Simulation summary

Calculations on zinc-blende CdS in F-43m with revPBE+D3(BJ) yield a formation energy of -0.70 eV/atom. Experimentally, it has a formation enthalpy of -147.6 kJ/mol (powder, 298 K, oxide melt drop solution calorimetry).
With RPBE, we obtain for W2IrCu in Pmm2 (remark: doubtful: it includes the strain energy of another functional's geometry) a formation energy of 0.05 eV/atom.
Calculations on WRuGe2 (tungsten ruthenium germanide) in Fm-3m with r²SCAN yield a formation energy of 0.27 eV/atom.
Calculations on monoclinic NaN3 with PET-OMat-S (machine-learned potential) yield a formation energy of -0.20 eV/atom. Experiment gives NaN3 (R-3m) a formation enthalpy of 5.1 kcal/mol.
Calculations on B8P7N in P3m1 with PET-OMAD-S (machine-learned potential) yield a formation energy of -0.39 eV/atom.
With PBEsol, we obtain for InBN2 in P-4m2 a formation energy of -0.12 eV/atom.
With PBE, we obtain for V3NbN4 in Pm-3m a formation energy of -0.96 eV/atom.
With PET-OMAD-S (machine-learned potential), we obtain for zinc-blende ZnSe in F-43m a formation energy of -0.67 eV/atom. In the lab, it shows a formation enthalpy of -168 kJ/mol (cubic).
Calculations on NaPCO in R3m with PBEsol yield a formation energy of -0.46 eV/atom.
Calculations on MgPbSe2 (magnesium lead selenide) in R-3m with PBE yield a formation energy of -0.93 eV/atom.
Calculations on HfSiC2 in P-4m2 with SCAN yield a formation energy of -0.08 eV/atom.
Calculations on scheelite-type SrMoO4 in I41/a with PBE (remark: doubtful: it includes the strain energy of another functional's geometry) yield a formation energy of -2.65 eV/atom. Measurements on it find a formation enthalpy of -370.3 kcal/mol (298 K).
Calculations on Sn7Ge in P-43m with PBEsol yield a formation energy of 0.02 eV/atom.
With LDA, we obtain for MoTa2CN2 in Amm2 (remark: doubtful: it includes the strain energy of another functional's geometry) a formation energy of -1.06 eV/atom.
With PET-MAD-S 1.6 (machine-learned potential), we obtain for MgZnSe2 in P3m1 a formation energy of -1.15 eV/atom.
With PBE, we obtain for marcasite FeS2 in Pnnm a formation energy of -0.53 eV/atom. As measured, it has a formation enthalpy of -169.45 kJ/mol (marcasite, 298.15 K).
With PET-OMAD-S (machine-learned potential), we obtain for hexagonal ZnTe in P63mc a formation energy of -0.40 eV/atom. As measured, ZnTe (zincblende (B3), F-43m) has a formation enthalpy of -120 kJ/mol, or -0.624 eV/atom (298 K).
Calculations on Ta3Sb (tantalum antimonide) in Pm-3n with vdW-DF-cx (remark: doubtful: it includes the strain energy of another functional's geometry) yield a formation energy of -0.06 eV/atom.
With SevenNet-l3i5 (machine-learned potential), we obtain for rock-salt LaS a formation energy of -2.17 eV/atom. Experimentally, it has a formation enthalpy of -456 kJ/mol (298 K).
Calculations on intermetallic Au2AgSn in P-6m2 with AM05 yield a formation energy of 0.02 eV/atom.
With PBE, we obtain for GaB2N2P in I-4m2 (remark: doubtful: it includes the strain energy of another functional's geometry) a formation energy of -0.41 eV/atom.
With r²SCAN, we obtain for TaSiC2 in P3m1 a formation energy of -0.11 eV/atom.
With r²SCAN, we obtain for VNb3N4 (vanadium niobium nitride) in P-6m2 a formation energy of -1.29 eV/atom.
With MACE-MPA-0 (machine-learned potential), we obtain for NbVCP in R3m a formation energy of -0.60 eV/atom.
With PBEsol, we obtain for beta-cristobalite-type GeO2 in I-42d a formation energy of -1.67 eV/atom. As measured, GeO2 (phase not stated) has a formation enthalpy of -1.904 eV/atom (298 K).
With PBE, we obtain for Na3LiH4 in Pm-3m a formation energy of -0.21 eV/atom.
With PET-OMAD-S (machine-learned potential), we obtain for L12 Pt3In in Pm-3m a formation energy of -0.37 eV/atom.
Calculations on Cd2SSe in P-6m2 with revPBE yield a formation energy of -0.52 eV/atom.
With SevenNet-0 (machine-learned potential), we obtain for CuBaAs in P-6m2 a formation energy of -0.78 eV/atom.
Calculations on BeCdSSe in R3m with PBEsol yield a formation energy of -0.68 eV/atom.
With PET-OMAD-S (machine-learned potential), we obtain for HfZr3C4 (hafnium zirconium carbide) in Pm-3m a formation energy of -0.95 eV/atom.
Calculations on ZrHf2C3 (zirconium hafnium carbide) in P-3m1 with PBE (remark: doubtful: it includes the strain energy of another functional's geometry) yield a formation energy of -0.97 eV/atom.